Task: estimate the DFT (LDA) result for Ba2Sr2Cu intermetallic in P4/mmm.
Answer: volume 44.4 Å³/atom

Task: estimate the hybrid DFT (HSE06) result for Ag3PS4 in I-42m.
Answer: volume 22.1 Å³/atom
Measurements on Ag3PS4 (Pmn21) find a volume of 21.32 Å³/atom (diffraction).

Q: What does BLYP give for the strontium platinum copper arsenide Sr2PtCuAs2 in P-6m2?
A: The volume is 24.8 Å³/atom.

Q: What does PET-OMat-S (machine-learned potential) give for monoclinic ZrO2 in P21/c?
A: The volume is 12.0 Å³/atom.
Measurements on it find a volume of 11.72 Å³/atom (diffraction).

Task: estimate the SOGGA result for Pt3In in I4/mmm.
Answer: volume 15.8 Å³/atom
Experiment gives Pt3In (Pm-3m) a volume of 15.86 Å³/atom (diffraction).

Q: What does PBEsol+D3(BJ) give for AgAlO2 in Pna21?
A: The volume is 12.3 Å³/atom.
In experiments on AgAlO2 (Pna21), the volume is 12.73 Å³/atom (diffraction).

Task: estimate the PET-MAD-S 1.6 (machine-learned potential) result for Mg2Zn2STe3 in Pmm2 (ε_[100] = +2%, uniaxial).
Answer: volume 28.5 Å³/atom

Task: estimate the DFT (LDA) result for Si in Ia-3 (at p = 4.5 GPa).
Answer: volume 17.0 Å³/atom
As measured, Si (Ia-3) at ambient pressure has a volume of 18.26 Å³/atom (diffraction).

Q: What does rSCAN give for NaCl-type InTe (ε_biax = +1.2% in the (111) plane)?
A: The volume is 30.7 Å³/atom.
In the lab, unstrained InTe (Fm-3m) shows a volume of 29.22 Å³/atom (diffraction).

Task: estimate the r2SCAN+rVV10 result for VRuCoPt intermetallic in P-1.
Answer: volume 12.7 Å³/atom

Task: estimate the MS0 result for Rb2ThCl4IBr in Cm.
Answer: volume 37.0 Å³/atom

Task: estimate the DFT (r2SCAN) result for Ta4NiIr7 in C2/m (-1% biaxial strain in the (001) plane).
Answer: volume 14.8 Å³/atom